| Compound | Space group | System | Method | Result | experiment |
|---|---|---|---|---|---|
| 2H-Ag | - | - | GGA-PBE | unit cell dimension a 2.940 Å; lattice constant c 4.781 Å; density 10.01 g cm⁻³; average nearest-neighbor distance 2.932 Å; minimum interatomic distance 2.932 Å | a = 2.93, c = 4.79 Å (diffraction); Ag (Fm-3m): density = 10.5 g/cm³ (bulk) |
| rutile TiO2 | #136 | - | HSE | computed Eg (direct) 3.375 eV | smallest direct gap = 3.2 eV (rutile) |
| TaNb2C3 | I4/mmm | (001) surface, 6.7 Å film | PBEsol+SOC | density of states within about 0.2 eV of the Fermi energy 0.381 states/eV per atom | - |
| YNi2B2C | #139 | (100) facet, 7.0 Å film | GGA-PBEsol | workfunction 4.2 eV | - |
| Ba3AlAs3 | Cmce | neutral As vacancy (next to 2 Al), 28-atom cell | HSE03 | computed maximum gap around the Fermi energy 0.831 eV; computed E_gap (HOMO-LUMO) 0.000 eV | - |
| arsenopyrite-type RuSbTe | P21/c | (001) surface, 6.1 Å film | GGA-PBEsol | electron affinity (EA) 4.7 eV | - |
| VNbN2 | #187 | (11-20) facet, 8.5 Å film | PET-OMat-S (machine-learned potential) | surface energy γ 2.5 J m⁻² | - |
| AlIn5P2As3Sb | #1 | - | PET-MAD-S 1.6 (machine-learned potential) | compression modulus 58 GPa | - |
| TaNb3Se8 | P2/m | - | GFN1-xTB (tight binding) | density of states within about 0.4 eV of the Fermi energy 1.223 states/eV per atom | - |
| Ta2CN | #51 | - | RPBE | density of states within about 0.4 eV of the Fermi energy 0.433 states/eV per atom | - |
| CuSnO2 | #99 | ultrathin sheet, 2 layers | PBE+D3(BJ) | average nearest-neighbor distance 2.025 Å; thickness d from the bottommost to the topmost atom 5.924 Å; mean interlayer spacing ⟨d⟩ 4.373 Å | - |
| CdGeBi2 | #115 | - | BLYP | ΔEf 0.2 eV atom⁻¹ | - |
| orthorhombic Ni2Ge | - | - | GGA-PBEsol | ΔEf -0.4 eV atom⁻¹ | formation enthalpy = -110.1 kJ/mol, or -0.3804 eV/atom |
| HfZrSiGeO8 | I-4 | - | GGA-PBE | atomic volume 10 Å3/atom | - |
| HfTiN2Cl2 | #11 | - | PBE+D3(BJ) | atomic volume 18 Å3/atom | - |
| MoN | #194 | (10-10) facet, 7.4 Å film | r2SCAN+rVV10 | workfunction 4.8 eV | MoN (phase not stated): work function = 5.33 eV (capacitor top electrode material) |